## LiSbS2 (R-3m)
HSE06@PBE results
calculated band gap: 1.4 eV

## AuBr, sheet, +3% uniaxial strain in its plane, at right angles to a shortest lattice vector
TPSS results
calculated band gap: 2.1 eV

## In3AlN2Sb2 (Cmm2), pressurized to 1 GPa
revTPSS results
calculated band gap: 0.0 eV

## niobium pentoxide (Nb2O5) (Pbam)
HSE06@PBE results
calculated band gap: 4.5 eV
experimental value: Nb2O5 (phase not stated): band gap = 3.48 eV

## manganese bismuth telluride MnBi2Te4, 2D form
HSE06 results
calculated band gap: 1.3 eV

## scandium oxide (Sc2O3) (P6/mmm)
GGA-PBE results
calculated band gap: 1.3 eV
experimental value: Sc2O3 (Ia-3): band gap = 6.0 eV (approximate)

## boron nitride (BN) (P63/mmc)
LDA results
calculated band gap: 3.3 eV
experimental value: band gap = 6.4 eV (hexagonal, approximate)

## luzonite-type In0.25Ga0.75As, with the lattice vectors of Al3InAs4
HSE06 results
calculated band gap: 0.8 eV
experimental value: In0.25Ga0.75As (alloy, F-43m): band gap = 1.18 eV (film, strained on GaAs, optical measurement)

## InTe (P63/mmc), -2.4% biaxial strain in the (0001) plane
HSE06 results
calculated band gap: 0.8 eV
experimental value: InTe (P63/mmc): band gap = 1.8 eV (film, 2 layers, scanning tunnelling spectroscopy)

## Ge3C2S2 (P3), biaxially strained by +3% in the (0001) plane
LDA results
calculated band gap: 0.0 eV

## tungsten molybdenum nitride WMo2N3 (C2/m), [100], [010] shear strain component = +1.8%
LDA results
calculated band gap: 0.0 eV

## ordered W0.375Mo0.625N (P-3m1), pressurized to 6 GPa
vdW-DF-C09 results
calculated band gap: 0.0 eV

## ordered In0.5Al1.5O3 (R3), biaxially strained by -0.75% in the (10-10) plane
GGA-PBE results
calculated band gap: 3.5 eV

## L10 NiFe (P4/mmm), at 5 GPa
PW91 results
calculated band gap: 0.0 eV

## MoW3Se6Te2, 2D form, uniaxially strained in-plane by +2%, normal to a shortest lattice vector
GGA-PBEsol results
calculated band gap: 1.4 eV

## carbon (C) (P43212)
GW (G0W0@PBE) results
calculated band gap: 6.3 eV
experimental value: C (diamond, Fd-3m): band gap = 5.47 eV

## Sn2GePb (Pmm2)
PBE+SOC results
calculated band gap: 0.0 eV

## TiSnS3Se, sheet, +3% biaxial strain in its plane
PBEsol+SOC results
calculated band gap: 0.0 eV

## RbBr (Pm-3m), -2% biaxial strain in the (001) plane
HSE06@PBE results
calculated band gap: 5.7 eV
experimental value: unstrained RbBr (Fm-3m): band gap = 7.7 eV (single crystal)

## wurtzite GaN (P63mc)
PBEsol0 results
calculated band gap: 3.7 eV
experimental value: band gap = 3.4 eV (wurtzite, optical)

## SnZrS2Se2, 2D form, with the lattice vectors of SnPtS2Se2
GGA-PBEsol results
calculated band gap: 0.0 eV

## ordered MoS0.25Se1.75 (Pm)
r²SCAN results
calculated band gap: 0.9 eV

## cadmium zinc tin oxide CdZnSn4O10 (Amm2)
HSE06@PBE results
calculated band gap: 2.3 eV

## rock-salt magnesium sulfide
HSEsol results
calculated band gap: 3.8 eV

## titanium dioxide (TiO2) (P21/c), with the lattice vectors of HfO2
GGA-PBEsol results
remark: doubtful: a control may not isolate what it is meant to, or may not be quite as described
calculated band gap: 2.6 eV
experimental value: unstrained TiO2 (anatase, I41/amd): band gap = 3.3 eV (powder, UV-vis diffuse reflectance)

## cinnabar (mercury sulfide)
GW (G0W0@PBE) results
calculated band gap: 2.0 eV
experimental value: band gap = 2.0 eV

## rubidium niobium nitride RbNbN2 (R-3m)
PW91 results
calculated band gap: 0.8 eV

## titanium germanide TiGe (F-43m)
GGA-PBE results
calculated band gap: 0.2 eV

## kesterite Cu2ZnGeTe4, biaxially strained by +0.8% in the (001) plane
GGA-PBEsol results
calculated band gap: 0.0 eV

## Ti2CGe MAX phase (P63/mmc), uniaxial [0001] strain of +3%
r²SCAN results
calculated band gap: 0.0 eV
experimental value: unstrained Ti2CGe (P63/mmc): band gap = 0 eV (a metal, no gap)

## ordered Mg0.5Zn0.5Se (P-4m2), biaxially strained by +1% in the (100) plane
GW (G0W0@PBE) results
calculated band gap: 2.6 eV

## Ta2Nb2CN3 (P4/mmm), pressurized to 8 GPa
LDA results
calculated band gap: 0.0 eV